Relaxed structures from a DFT study of Co on Ca's site in CaF2 (Fm-3m)

They can include metastable forms and reference structures, such as a clean host or a free molecule. Learned potentials proposed many of the starting structures, and made any amorphous part.

A periodic cell (Ca19CoF40, charge -4, atomic moments summing to 1.5 μB), relaxed in r2SCAN:
60
Lattice="-2.7192 5.4383 8.1575 8.1575 5.4383 2.7192 -8.1575 5.4383 -2.7192" pbc="T T T"
F -6.644 6.928 -1.255
Ca -2.657 2.647 -0.046
Ca -5.421 5.466 -0.048
Ca -2.724 8.383 0.119
Co -0.959 10.505 0.475
F -1.349 6.722 1.15
F -4.017 4.107 1.251
F -1.341 4.14 1.32
F 3.879 4.141 1.347
F -4.169 6.786 1.296
F 1.308 6.777 1.323
F 1.315 4.111 1.368
F -6.778 6.892 1.434
F -4.369 9.628 1.356
F 1.709 9.29 1.609
Ca -0.157 8.312 2.535
F -2.579 8.374 2.533
Ca -2.693 5.558 2.617
Ca -2.654 10.769 2.593
Ca 0.025 2.723 2.719
Ca 2.671 5.548 2.699
Ca -5.332 8.183 2.753
F -9.393 9.449 3.904
F -1.379 4.099 3.983
F -1.286 6.728 4.019
F 4.004 6.888 4.045
F -6.737 9.565 4.048
F -4.03 12.278 3.97
F 1.274 4.147 4.07
F -4.09 6.761 4.074
F 1.339 6.899 4.08
F -1.309 12.239 4.136
F 6.706 7.052 4.243
F -4.094 9.588 4.162
F -1.224 9.573 4.245
F 1.45 9.641 4.171
Ca -2.655 8.146 5.334
Ca -0.002 5.481 5.433
Ca 2.761 8.224 5.409
Ca -5.361 10.947 5.428
Ca -2.68 13.604 5.387
Ca 0.079 10.927 5.471
F -4.049 6.904 6.648
F 4.138 9.605 6.618
F -3.849 12.046 6.63
F -1.207 6.952 6.659
F -6.644 9.573 6.723
F 1.437 6.822 6.787
F -3.985 9.467 6.793
F 1.409 9.537 6.838
F -1.274 9.568 6.836
F -1.25 12.24 6.813
F -6.683 12.283 6.782
F 1.429 12.277 6.838
Ca -2.676 10.855 8.111
Ca -0.011 13.676 8.123
Ca 0.01 8.144 8.159
Ca 2.754 10.868 8.296
F 3.643 8.979 8.994
F 1.289 12.323 9.468

A periodic cell (Ca19CoF40, charge -4, atomic moments summing to 2.3 μB), relaxed in r2SCAN:
60
Lattice="-2.7192 5.4383 8.1575 8.1575 5.4383 2.7192 -8.1575 5.4383 -2.7192" pbc="T T T"
F -4.032 6.731 -1.285
F -6.677 6.948 -1.215
Ca -2.588 8.298 -0.118
Ca -2.726 2.711 0.04
Ca -5.446 5.482 0.001
Ca 0.035 5.418 0.055
F -4.09 4.135 1.294
F -1.38 4.103 1.323
F -1.324 6.75 1.314
F -4.085 6.897 1.333
F -6.791 6.819 1.448
F 3.99 6.8 1.431
F -4.206 9.632 1.447
F 1.306 4.131 1.467
F 3.893 4.151 1.5
F 1.338 6.807 1.471
F 1.505 9.456 1.477
F -1.717 9.173 1.81
Ca -0.009 2.708 2.746
Ca -2.705 5.541 2.675
Ca 0.024 8.233 2.728
Ca -2.686 10.9 2.733
Ca 2.663 5.488 2.816
Ca -5.42 8.221 2.769
F -8.995 8.984 3.659
F -1.361 4.132 3.899
F -4.061 6.872 3.996
F -1.322 6.877 4.007
F -4.012 12.225 4.02
F 3.995 6.883 4.123
F -3.985 9.548 4.143
F 1.383 9.567 4.145
F 1.3 4.102 4.154
F 1.311 6.844 4.162
F -6.622 9.585 4.171
F -1.347 12.277 4.202
F 6.685 6.943 4.26
F -1.289 9.58 4.258
Ca -2.825 13.773 5.439
Ca -0.153 5.438 5.491
Ca -2.678 8.097 5.494
Ca -0.006 10.947 5.533
Ca -5.341 10.982 5.487
Ca 2.69 8.185 5.553
F 4.091 9.622 6.538
F -4.314 7.091 6.639
F 1.395 6.755 6.809
F -1.15 6.996 6.787
F -6.717 9.537 6.808
F -4.034 9.587 6.826
F 1.281 9.581 6.786
F -3.896 12.175 6.839
F -1.35 9.509 6.913
F 1.441 12.27 6.863
F -1.249 12.085 7.005
Ca 0.107 8.157 8.238
Ca 2.799 10.778 8.219
Ca 0.042 13.605 8.211
F 2.924 8.421 8.357
Co 4.903 10.492 9.987

A periodic cell (Ca19CoF40, charge +2, net moment 1 μB), relaxed in HSE06 with forces of up to 0.18 eV/Å left:
60
Lattice="-2.7192 5.4383 8.1575 8.1575 5.4383 2.7192 -8.1575 5.4383 -2.7192" pbc="T T T"
F -6.552 6.479 -1.704
F -4.266 4.067 -1.364
F -4.078 6.82 -1.319
Ca -2.796 2.781 -0.08
Ca 0.002 5.443 0
Ca -5.368 5.427 0.09
Ca -2.753 8.091 0.109
F -6.817 6.781 1.229
F 0.827 9.676 1.25
F 3.958 6.774 1.329
F 1.309 6.874 1.327
F -4.206 9.506 1.321
F -1.363 3.856 1.388
F 1.439 4.013 1.375
F -4.078 4.075 1.428
F -1.364 6.59 1.423
F -4.085 6.757 1.388
F -1.637 9.231 1.609
Ca 0.023 2.748 2.742
Ca 2.747 5.45 2.706
Ca -5.452 8.144 2.69
Ca -2.798 10.754 2.721
Ca -2.718 5.389 2.796
Ca -0.124 8.075 2.788
F 7.378 6.361 3.661
F -1.413 12.225 3.859
F 1.325 4.073 4.043
F -4.063 6.794 3.998
F -6.799 9.489 4.041
F 1.352 9.476 3.962
F 1.436 6.775 4.067
F 4.259 6.8 4.063
F -4.159 9.525 4.077
F -4.172 12.208 4.067
F -1.341 4.038 4.215
F -1.358 6.784 4.236
F -1.401 9.526 4.168
F -9.238 9.941 4.481
Ca -2.739 13.477 5.322
Ca 0.1 5.434 5.368
Ca -2.855 8.245 5.421
Ca 2.717 8.154 5.417
Ca -0.009 10.848 5.366
Ca -5.527 10.908 5.431
Co -10.42 10.91 5.46
F -4.385 7.092 6.577
F 1.382 9.557 6.717
F 1.338 12.227 6.721
F -1.351 12.306 6.694
F 1.206 6.833 6.792
F -1.361 9.476 6.833
F -4.163 9.721 6.828
F -4.075 12.451 6.817
F -1.912 6.707 6.958
F 4.069 9.495 6.959
Ca 2.712 10.992 8.103
Ca 0.038 13.507 8.11
Ca 0.144 8.298 8.163
F 1.601 9.524 9.486
F 4.692 9.993 9.97

A periodic cell (Ca19CoF40, charge +1, net moment 4 μB), relaxed in HSE06:
60
Lattice="-2.7192 5.4383 8.1575 8.1575 5.4383 2.7192 -8.1575 5.4383 -2.7192" pbc="T T T"
F -6.764 6.795 -1.462
F -4.219 4.079 -1.36
F -4.07 6.81 -1.342
Ca -2.759 2.754 -0.059
Ca -5.429 5.476 0.014
Ca -2.718 8.143 0.073
F 1.024 9.761 1.168
F -1.341 3.887 1.345
F -6.798 6.787 1.333
F 1.35 6.912 1.345
F -4.152 9.534 1.344
F -4.076 4.098 1.393
F 1.421 4.128 1.37
F -1.353 6.63 1.401
F -4.079 6.794 1.371
F -1.538 9.275 1.562
Ca 0.056 2.706 2.697
Ca 2.75 5.47 2.723
Ca -5.441 8.162 2.711
Ca -2.724 10.807 2.717
Ca -2.722 5.4 2.757
Ca -0.06 8.116 2.761
F 7.099 6.387 3.829
F 1.374 9.493 3.975
F -1.367 12.246 3.956
F -1.338 4.063 4.076
F 1.344 4.063 4.063
F -4.07 6.799 4.053
F 1.408 6.779 4.086
F 4.212 6.823 4.079
F -6.798 9.53 4.078
F -4.102 9.521 4.082
F -9.508 9.558 4.116
F -4.107 12.233 4.081
F -1.353 6.799 4.179
F -1.366 9.525 4.165
Ca 0.029 5.404 5.411
Ca -2.776 8.197 5.436
Ca 2.734 8.161 5.437
Ca -5.472 10.927 5.428
Ca 0.014 10.854 5.407
Ca -2.674 13.577 5.412
F -1.35 12.201 6.743
F 1.256 6.829 6.79
F -4.132 6.931 6.757
F -1.365 9.424 6.833
F 1.38 9.547 6.76
F -4.14 9.637 6.796
F 1.359 12.248 6.782
F -4.066 12.39 6.809
F -1.601 6.591 6.935
F 4.083 9.506 6.933
Co -2.569 5.487 8.116
Ca -0.004 13.579 8.104
Ca 0.069 8.221 8.189
Ca -2.713 10.872 8.157
Ca 2.74 10.947 8.164
F 1.5 9.525 9.504
F 1.327 12.25 9.496
F 4.351 9.849 9.849

A periodic cell (Ca19CoF40, net moment 3 μB), relaxed in HSE06 with forces of up to 0.10 eV/Å left:
60
Lattice="-2.7192 5.4383 8.1575 8.1575 5.4383 2.7192 -8.1575 5.4383 -2.7192" pbc="T T T"
F -4.117 4.068 -1.353
F -6.781 6.803 -1.357
Ca -2.702 2.699 -0.018
Ca 0 5.44 0.001
Ca -5.442 5.453 -0.019
Ca -2.692 8.186 0.018
F 1.24 9.642 1.243
F -4.075 6.811 1.344
F -1.355 4.016 1.358
F -4.074 4.085 1.378
F 1.377 4.108 1.36
F -6.798 6.786 1.367
F -1.36 6.756 1.38
F 1.35 6.849 1.356
F 4.05 6.795 1.366
F -4.088 9.532 1.357
F -1.364 9.482 1.385
Ca 0.017 2.689 2.691
Ca -2.723 5.428 2.724
Ca 2.724 5.447 2.726
Ca -5.436 8.159 2.718
Ca -0.012 8.172 2.714
Ca -2.689 10.861 2.701
F 6.933 6.653 3.939
F 1.37 9.507 4.032
F -1.366 12.249 4.037
F -1.361 4.079 4.072
F 1.349 4.068 4.075
F -4.073 6.788 4.053
F -1.351 6.809 4.123
F 1.378 6.79 4.08
F 4.134 6.811 4.089
F -9.521 9.512 4.092
F -6.794 9.526 4.08
F -4.074 9.512 4.08
F -1.356 9.52 4.098
F -4.092 12.234 4.083
Ca 2.721 8.158 5.44
Co -10.838 10.853 5.447
Ca -5.441 10.89 5.433
Ca 0.006 10.865 5.434
Ca -0.024 5.423 5.454
Ca -2.742 8.14 5.459
Ca -2.707 13.62 5.455
F 1.308 6.806 6.789
F -4.124 6.856 6.754
F -1.363 9.465 6.804
F 1.358 9.521 6.782
F -4.093 9.571 6.801
F -6.779 12.237 6.793
F -1.355 12.209 6.78
F 1.359 12.248 6.807
F -4.071 12.304 6.804
F -1.497 6.667 6.922
F 4.071 9.51 6.853
Ca -0.017 13.613 8.147
Ca -0.014 8.138 8.169
Ca 2.733 10.901 8.182
F 1.402 9.505 9.509
F 4.206 9.672 9.654

A periodic cell (Ca19CoF40, charge -1, net moment 2 μB), relaxed in HSE06 with forces of up to 0.12 eV/Å left:
60
Lattice="-2.7192 5.4383 8.1575 8.1575 5.4383 2.7192 -8.1575 5.4383 -2.7192" pbc="T T T"
F -6.723 6.89 -1.256
Ca -2.736 2.74 -0.026
Ca -5.484 5.436 -0.038
Ca -2.738 8.138 0.006
F -1.369 4.059 1.334
F -4.098 6.8 1.348
F -1.374 6.762 1.33
F -4.093 4.072 1.352
F 1.345 4.104 1.364
F 4.057 4.074 1.372
F -6.807 6.792 1.411
F 1.343 6.761 1.36
F 4.046 6.807 1.37
F -4.1 9.518 1.368
F -1.402 9.414 1.455
F 1.46 9.403 1.487
Ca 0.024 2.707 2.704
Ca -2.726 5.433 2.691
Ca 2.7 5.436 2.72
Co 7.303 5.437 2.717
Ca -5.449 8.156 2.728
Ca 0.029 8.158 2.713
Ca -2.718 10.861 2.739
F -1.37 4.079 4.021
F -4.085 6.787 4.043
F -1.369 6.79 4.013
F -9.438 9.432 3.972
F 1.353 4.072 4.085
F 1.365 6.797 4.091
F 4.071 6.798 4.087
F 6.751 6.819 4.104
F -6.76 9.53 4.084
F -4.06 9.51 4.076
F -1.342 9.526 4.11
F 1.355 9.52 4.143
F -4.051 12.242 4.075
F -1.349 12.235 4.08
Ca -2.679 8.144 5.443
Ca -5.412 10.884 5.438
Ca -2.686 13.62 5.447
Ca -0.038 5.441 5.464
Ca 2.713 8.159 5.452
Ca -0.002 10.878 5.468
F -4.122 6.896 6.696
F -1.246 6.912 6.67
F 1.411 6.793 6.808
F -6.758 9.532 6.781
F -4.061 9.548 6.788
F 1.355 9.515 6.824
F 4.071 9.523 6.796
F -1.36 9.552 6.816
F -6.764 12.227 6.79
F -1.367 12.218 6.803
F -4.065 12.259 6.789
F 1.348 12.251 6.819
Ca 2.686 10.895 8.149
Ca -0.046 8.111 8.161
Ca -2.72 10.877 8.155
Ca -0.053 13.648 8.161
F 4.028 9.498 9.484

A periodic cell (Ca19CoF40, charge -3, net moment 2 μB), relaxed in HSE06:
60
Lattice="-2.7192 5.4383 8.1575 8.1575 5.4383 2.7192 -8.1575 5.4383 -2.7192" pbc="T T T"
F -4.071 6.717 -1.306
F -6.686 6.94 -1.214
Ca -2.652 8.239 -0.126
Ca -2.71 2.709 0.01
Ca -5.465 5.458 0.001
Ca 0.044 5.439 0.053
F -4.083 4.12 1.314
F -1.371 4.108 1.341
F -1.326 6.784 1.344
F -4.071 6.864 1.334
F 1.304 4.129 1.438
F -6.788 6.821 1.447
F 1.348 6.804 1.427
F 4.011 6.804 1.416
F -4.153 9.594 1.422
F 3.898 4.147 1.479
F 1.48 9.441 1.479
F -1.558 9.342 1.653
Ca -0.013 2.711 2.731
Ca -2.69 5.516 2.663
Ca 0.018 8.219 2.733
Ca -2.682 10.904 2.728
Ca 2.682 5.489 2.797
Ca -5.397 8.188 2.762
F -9.215 9.33 3.886
F -1.357 4.145 4.002
F -4.027 6.845 4.018
F -1.337 6.843 4.044
F -3.998 12.215 4.034
F 1.336 4.096 4.13
F 1.347 6.853 4.135
F 4.02 6.861 4.117
F -4.002 9.542 4.126
F -6.652 9.567 4.119
F 1.376 9.558 4.15
F 6.696 6.914 4.212
F -1.308 9.573 4.219
F -1.337 12.284 4.17
Ca -0.018 5.463 5.463
Ca -2.688 8.15 5.493
Ca -0.001 10.941 5.507
Ca -5.364 10.97 5.472
Ca -2.824 13.704 5.501
Ca 2.733 8.209 5.563
F -4.253 7.034 6.632
F 4.153 9.643 6.629
F -1.22 6.919 6.727
F 1.392 6.772 6.792
F -6.724 9.529 6.79
F -4.032 9.575 6.83
F 1.287 9.588 6.784
F -1.344 9.538 6.893
F -3.945 12.144 6.87
F -1.303 12.2 6.894
F 1.417 12.272 6.859
Ca 0.057 8.133 8.209
Ca 2.77 10.762 8.241
Ca 0.029 13.633 8.192
F 2.927 8.393 8.351
Co 4.851 10.353 10.3

A periodic cell (Ca19CoF40, charge -4, net moment 1 μB), relaxed in HSE06:
60
Lattice="-2.7192 5.4383 8.1575 8.1575 5.4383 2.7192 -8.1575 5.4383 -2.7192" pbc="T T T"
F -6.631 6.931 -1.24
Ca -2.654 2.636 -0.044
Ca -5.422 5.458 -0.047
Ca -2.734 8.372 0.103
Co -0.958 10.529 0.431
F -1.338 6.732 1.143
F -4.02 4.111 1.24
F 3.856 4.135 1.346
F -1.343 4.156 1.313
F -4.171 6.78 1.291
F 1.309 6.759 1.326
F 1.296 4.101 1.373
F -6.782 6.894 1.436
F -4.385 9.621 1.358
F 1.726 9.27 1.621
Ca -0.145 8.301 2.545
F -2.557 8.4 2.512
Ca -2.69 5.557 2.607
Ca -2.669 10.772 2.591
Ca 0.02 2.73 2.728
Ca 2.673 5.545 2.701
Ca -5.335 8.177 2.756
F -9.392 9.438 3.902
F -1.385 4.094 3.989
F -1.292 6.722 4.016
F 3.979 6.898 4.046
F -6.74 9.563 4.046
F -4.029 12.282 3.976
F 1.257 4.152 4.072
F -4.082 6.768 4.064
F 1.339 6.899 4.082
F -4.099 9.589 4.164
F -1.209 9.581 4.247
F 1.452 9.652 4.189
F -1.303 12.24 4.159
F 6.674 7.082 4.287
Ca -2.648 8.151 5.333
Ca -0.006 5.474 5.429
Ca 2.763 8.232 5.412
Ca -5.354 10.941 5.433
Ca -2.678 13.597 5.387
Ca 0.084 10.933 5.486
F -4.052 6.921 6.624
F -1.184 6.965 6.635
F 4.151 9.606 6.597
F -3.841 12.028 6.63
F -6.632 9.58 6.712
F 1.445 6.818 6.79
F -3.975 9.465 6.798
F 1.411 9.538 6.842
F -1.274 9.573 6.849
F -1.244 12.242 6.824
F -6.688 12.271 6.773
F 1.432 12.277 6.836
Ca -2.677 10.853 8.117
Ca -0.006 13.673 8.122
Ca 0.003 8.141 8.16
Ca 2.755 10.862 8.319
F 3.628 8.957 8.967
F 1.285 12.327 9.469

A periodic cell (Ca19CoF40, charge +3), relaxed in HSE06:
60
Lattice="-2.7192 5.4383 8.1575 8.1575 5.4383 2.7192 -8.1575 5.4383 -2.7192" pbc="T T T"
F -7.052 6.558 -1.603
F -4.221 4.062 -1.327
F -4.22 6.816 -1.327
Ca -2.779 2.794 0.026
Ca -0.013 5.439 0
Ca -2.779 8.083 0.026
Ca -5.412 5.439 0.075
F -1.128 9.758 1.115
F 1.104 9.758 1.116
F 1.4 4.03 1.349
F -6.814 6.814 1.252
F 1.399 6.848 1.349
F -1.362 4.03 1.413
F -4.082 4.095 1.425
F -4.082 6.782 1.426
F -1.362 6.847 1.413
F -3.985 9.502 1.357
Ca 2.784 5.439 2.707
Co 8.146 5.439 2.719
Ca -5.452 8.157 2.72
Ca 0.013 2.794 2.765
Ca -2.722 5.438 2.798
Ca 0.013 8.083 2.765
Ca -2.808 10.877 2.761
F 7.03 6.556 3.836
F -1.405 9.5 3.95
F -1.406 12.254 3.95
F 1.343 9.501 3.972
F 1.414 4.096 4.068
F 1.414 6.782 4.068
F 4.172 6.814 4.076
F -6.918 9.502 4.081
F -4.159 9.534 4.089
F -4.159 12.22 4.089
F -1.34 4.061 4.206
F -4.09 6.814 4.187
F -1.34 6.816 4.207
F -9.771 9.758 4.322
Ca 0.061 5.439 5.396
Ca -2.758 8.232 5.391
Ca 2.706 8.159 5.439
Ca -5.529 10.877 5.45
Ca -0.024 10.877 5.36
Ca -2.758 13.522 5.391
F -1.384 9.468 6.744
F 1.335 9.533 6.731
F 1.335 12.221 6.731
F -1.384 12.285 6.744
F 1.239 6.814 6.801
F -4.145 9.468 6.809
F -4.145 12.287 6.809
F 4.067 9.502 6.906
F -3.848 6.558 7.043
F -1.616 6.557 7.041
Ca 0.032 8.232 8.132
Ca 2.663 10.877 8.082
Ca 0.032 13.522 8.131
F 1.476 9.499 9.484
F 1.475 12.255 9.484
F 4.311 9.76 9.76

A periodic cell (Ca19CoF40, charge +3, net moment 6 μB), relaxed in HSE06 with forces of up to 0.13 eV/Å left:
60
Lattice="-2.7192 5.4383 8.1575 8.1575 5.4383 2.7192 -8.1575 5.4383 -2.7192" pbc="T T T"
F -7.013 6.625 -1.539
F -4.226 4.065 -1.325
F -4.225 6.812 -1.325
Ca -2.782 2.8 0.024
Ca -0.014 5.439 0
Ca -2.782 8.077 0.025
Ca -5.417 5.439 0.091
F -1.176 9.691 1.173
F 1.142 9.691 1.181
F -6.814 6.814 1.271
F -1.359 4.039 1.404
F 1.407 4.041 1.352
F -4.079 4.097 1.418
F -4.079 6.781 1.418
F -1.359 6.837 1.405
F 1.407 6.836 1.352
F -3.981 9.502 1.359
Ca 2.792 5.439 2.71
Co 8.144 5.44 2.726
Ca -5.452 8.151 2.719
Ca 0.012 2.784 2.764
Ca -2.717 5.439 2.796
Ca 0.011 8.094 2.764
Ca -2.815 10.877 2.776
F 6.983 6.623 3.893
F -1.414 9.503 3.97
F 1.343 9.501 3.99
F -1.414 12.251 3.97
F 1.421 4.092 4.065
F 1.421 6.785 4.065
F 4.176 6.814 4.078
F -6.924 9.502 4.079
F -4.168 9.531 4.092
F -4.168 12.223 4.092
F -1.332 4.064 4.187
F -4.089 6.815 4.167
F -1.333 6.813 4.187
F -9.729 9.692 4.266
Ca 0.069 5.439 5.379
Ca -2.757 8.224 5.392
Ca 2.705 8.165 5.437
Ca -5.537 10.877 5.45
Ca -0.029 10.877 5.36
Ca -2.756 13.53 5.392
F 1.333 9.535 6.739
F 1.333 12.219 6.739
F 1.233 6.813 6.798
F -4.152 9.479 6.805
F -1.385 9.478 6.754
F -4.152 12.276 6.805
F -1.385 12.276 6.754
F 4.069 9.5 6.886
F -3.885 6.625 6.977
F -1.574 6.623 6.984
Ca 0.037 8.237 8.134
Ca 2.672 10.877 8.063
Ca 0.037 13.516 8.134
F 1.483 9.505 9.482
F 1.483 12.249 9.482
F 4.274 9.693 9.695

A periodic cell (Ca19CoF40, charge -5, net moment 2 μB), relaxed in HSE06:
60
Lattice="-2.7192 5.4383 8.1575 8.1575 5.4383 2.7192 -8.1575 5.4383 -2.7192" pbc="T T T"
F -4.061 6.715 -1.34
F -6.67 6.968 -1.231
Ca -2.675 2.705 -0.019
Ca -5.455 5.479 -0.009
Ca -2.657 8.27 -0.025
Co -0.804 10.171 -0.018
F -1.32 6.674 1.223
F -4.041 4.146 1.278
F -1.35 4.136 1.315
F -4.155 6.808 1.301
F 4.012 6.821 1.339
F 1.287 4.126 1.408
F 3.829 4.132 1.429
F 1.317 6.795 1.407
F -6.764 6.881 1.43
F -4.329 9.689 1.386
F 1.712 9.339 1.568
Ca -0.15 8.321 2.5
F -2.516 8.427 2.468
Ca -2.678 5.59 2.645
Ca -2.625 10.762 2.56
Ca 2.654 5.549 2.741
Ca -0.016 2.742 2.753
Ca -5.293 8.213 2.768
F -9.166 9.307 3.817
F -3.951 12.226 3.931
F -1.375 4.18 3.975
F -1.265 6.806 4.046
F 3.972 6.931 4.022
F 1.285 4.131 4.097
F -4.045 6.794 4.056
F 1.351 6.896 4.118
F -6.635 9.62 4.068
F -4.04 9.598 4.186
F 1.434 9.617 4.175
F -1.225 9.661 4.216
F -1.288 12.359 4.263
F 6.586 7.093 4.353
Ca 0.005 5.492 5.431
Ca -2.639 8.174 5.377
Ca -5.317 11.023 5.439
Ca 2.767 8.234 5.512
Ca 0.074 10.978 5.493
Ca -2.809 13.731 5.519
F -4.196 7.098 6.585
F 4.176 9.648 6.609
F -1.199 6.937 6.695
F -6.609 9.54 6.725
F 1.417 6.816 6.774
F -3.962 9.578 6.813
F 1.341 9.621 6.803
F -3.857 12.108 6.757
F 1.469 12.331 6.821
F -1.29 9.522 6.854
F -1.208 12.164 6.928
Ca 0.06 13.648 8.147
Ca 0.07 8.143 8.181
Ca -2.643 10.864 8.156
F 2.975 8.394 8.372
Ca 2.837 10.75 8.371

A periodic cell (Ca19CoF40, charge -5), relaxed in HSE06:
60
Lattice="-2.7192 5.4383 8.1575 8.1575 5.4383 2.7192 -8.1575 5.4383 -2.7192" pbc="T T T"
F -4.057 6.706 -1.345
F -6.668 6.962 -1.224
Ca -2.669 2.661 -0.019
Ca -5.451 5.468 -0.015
Ca -2.676 8.288 -0.028
Co -0.915 10.357 0.008
F -1.305 6.703 1.2
F -4.037 4.146 1.273
F -1.357 4.14 1.31
F -4.146 6.811 1.289
F 1.282 4.119 1.409
F 3.807 4.104 1.437
F 1.314 6.789 1.409
F -6.754 6.877 1.435
F -4.373 9.674 1.409
F 1.717 9.323 1.569
F -2.491 8.446 2.434
Ca -0.137 8.325 2.518
Ca -2.635 10.756 2.53
Ca -2.673 5.59 2.629
Ca 2.666 5.551 2.743
Ca -0.009 2.743 2.767
Ca -5.308 8.202 2.775
F -9.146 9.284 3.8
F -3.955 12.23 3.941
F -1.385 4.191 3.968
F -4.031 6.802 4.038
F -1.263 6.814 4.034
F 3.967 6.94 4.038
F 1.263 4.136 4.097
F 1.348 6.901 4.118
F -6.625 9.621 4.073
F -4.034 9.585 4.186
F 1.433 9.62 4.176
F -1.222 9.653 4.221
F 6.63 7.08 4.346
F -1.277 12.375 4.279
Ca 0 5.492 5.43
Ca -2.633 8.171 5.372
Ca -5.305 11.014 5.442
Ca 2.767 8.236 5.511
Ca 0.067 10.976 5.495
Ca -2.807 13.746 5.518
F -4.163 7.064 6.582
F 4.172 9.65 6.605
F -1.198 6.931 6.691
F -6.598 9.526 6.724
F 1.421 6.814 6.776
F -3.955 9.56 6.81
F 1.334 9.611 6.806
F -3.843 12.111 6.758
F 1.468 12.325 6.823
F -1.289 9.518 6.854
F -1.207 12.158 6.942
Ca 0.067 13.649 8.145
Ca 0.059 8.129 8.179
Ca -2.644 10.856 8.159
F 2.982 8.408 8.396
Ca 2.831 10.731 8.388
F 1.284 12.262 9.485

A periodic cell (Ca19CoF40, charge +3, net moment 6 μB), relaxed in HSE06 with forces of up to 0.12 eV/Å left:
60
Lattice="-2.7192 5.4383 8.1575 8.1575 5.4383 2.7192 -8.1575 5.4383 -2.7192" pbc="T T T"
F -3.995 4.058 -1.289
F -4.29 6.797 -1.348
Ca -5.391 5.356 0.044
Ca 0.053 5.389 0.027
Ca -2.932 8.094 -0.049
Ca -2.739 2.756 0.073
F 1.048 1 0.658
F -6.803 6.817 1.15
F -1.001 9.694 1.202
F 1.333 3.872 1.331
F -4.102 4.003 1.429
F -4.071 6.728 1.423
F 1.41 6.687 1.382
F 1.544 9.432 1.414
F -3.957 9.486 1.376
F -1.399 4.113 1.459
F -1.371 6.936 1.594
Ca 2.772 5.388 2.728
Co 7.872 5.413 2.708
Ca -5.439 8.134 2.728
Ca -0.05 2.819 2.815
Ca -2.891 5.291 2.813
Ca 0.271 8.251 2.757
Ca -2.795 10.909 2.8
F -1.362 6.826 3.534
F -1.34 9.528 3.938
F 6.847 6.638 3.952
F -1.401 12.296 4.047
F 1.416 4.076 4.085
F 1.388 6.788 4.096
F 4.11 6.774 4.126
F -6.926 9.459 4.118
F -4.163 9.542 4.073
F -4.048 6.783 4.22
F 1.408 9.557 4.15
F -4.069 12.212 4.204
F -1.382 4.139 4.289
F -9.912 10.022 4.389
Ca -2.717 8.326 5.356
Ca 0.002 10.931 5.382
Ca 0.142 5.431 5.459
Ca 2.703 8.1 5.502
Ca -5.477 10.846 5.506
Ca -2.773 13.556 5.495
F -1.081 7.118 6.149
F -1.384 9.695 6.738
F 1.371 12.209 6.737
F -4.053 9.428 6.848
F 1.326 9.508 6.765
F -1.359 12.446 6.831
F 1.434 6.737 6.857
F 4.024 9.45 6.931
F -3.692 6.627 6.976
F -4.144 12.244 6.992
Ca -0.034 8.159 7.978
Ca 2.62 10.839 8.091
Ca 0.099 13.522 8.258
F 1.331 9.487 9.465
F 1.527 12.214 9.545
F 4.008 9.684 9.739

A periodic cell (Ca19CoF40, charge -2, net moment 3 μB), relaxed in HSE06:
60
Lattice="-2.7192 5.4383 8.1575 8.1575 5.4383 2.7192 -8.1575 5.4383 -2.7192" pbc="T T T"
F -6.676 6.908 -1.229
Ca -2.72 2.692 -0.013
Ca -5.455 5.439 -0.038
Ca 0.005 5.439 0.012
Ca -2.721 8.186 -0.014
F -4.087 4.084 1.326
F -1.366 4.111 1.324
F -4.087 6.794 1.326
F -1.367 6.766 1.323
F 1.338 4.114 1.378
F -6.787 6.788 1.424
F 1.338 6.763 1.378
F -4.161 9.463 1.422
F -1.393 9.342 1.543
F 1.481 9.408 1.49
Ca 0.052 2.731 2.726
Ca -2.719 5.439 2.668
Ca 2.792 5.438 2.722
Co 6.638 5.439 2.716
Ca -5.441 8.142 2.744
Ca 0.053 8.147 2.726
Ca -2.705 10.877 2.691
F -9.386 9.409 3.937
F -1.36 4.091 4.009
F -4.068 6.786 4.008
F -1.36 6.788 4.009
F 1.356 4.082 4.102
F 1.357 6.794 4.101
F 3.998 6.853 4.141
F -6.734 9.53 4.091
F -4.038 9.514 4.085
F -1.316 9.532 4.139
F 1.37 9.527 4.143
F -4.038 12.24 4.085
F -1.316 12.223 4.139
F 6.765 6.973 4.262
Ca -2.659 8.159 5.424
Ca -5.383 10.877 5.448
Ca -2.659 13.596 5.424
Ca -0.019 5.439 5.454
Ca 2.716 8.174 5.463
Ca 0.012 10.877 5.48
F -4.118 6.973 6.6
F -1.23 6.906 6.656
F 4.089 9.529 6.728
F 1.423 6.786 6.81
F -6.737 9.541 6.778
F -1.346 9.545 6.832
F 1.361 9.512 6.816
F -4.036 9.551 6.793
F -6.737 12.212 6.778
F -4.037 12.205 6.793
F -1.346 12.208 6.832
F 1.362 12.243 6.816
Ca -0.046 8.097 8.159
Ca 2.704 10.877 8.195
Ca -0.046 13.656 8.159
F 4.042 9.345 9.32
F 1.26 9.452 9.471
F 1.26 12.301 9.472
